| compound | symmetry | method | result | measured |
|---|---|---|---|---|
| calcium magnesium orthosilicate olivine | - | DFT (LDA) | cell volume per atom 11.7 A^3/atom | volume = 12.24 Å³/atom (diffraction) |
| elpasolite cesium silver antimony chloride | - | DFT-PBEsol | cell volume per atom 29.5 A^3/atom | volume = 30.32 Å³/atom (213 K, diffraction) |
| rhombohedral silver tantalate | R3c, rhombohedral | DFT-PBE | cell volume per atom 12.5 A^3/atom | volume = 12.10 Å³/atom (diffraction) |
| manganese orthosilicate | Pnma, orthorhombic | DFT-HSE06 | calculated energy gap 3.78 eV | - |
| orthorhombic perovskite scandium aluminate | - | DFT (LDA) | heat of formation -3.68 eV atom⁻¹ | - |
| layered perovskite strontium pyroniobate | Cmc21, orthorhombic | DFT-r2SCAN | optical dielectric constant 4.36 | - |
| α-molybdenum trioxide | Pnma, orthorhombic | DFT (LDA) | lattice parameter a 13.693 Å; cell length b 3.667 Å; lattice parameter c 3.819 Å | a = 13.86, b = 3.697, c = 3.962 Å (diffraction, on the paper's own axes) |
| Rb4GeP4S12 | C2/c, monoclinic | vdW-DF-cx | cell volume per atom 26.9 A^3/atom | volume = 27.35 Å³/atom (293 K, diffraction) |